r2SCAN meta-GGA predicts that NiAs-type MoN [P6$_{3}$/mmc, #194] (+2.25% equibiaxial strain in (0001)) has a volume of 10 Å³ per atom. Experimentally, unstrained MoN (P63mc) has a volume of 10.01 Å³/atom (diffraction).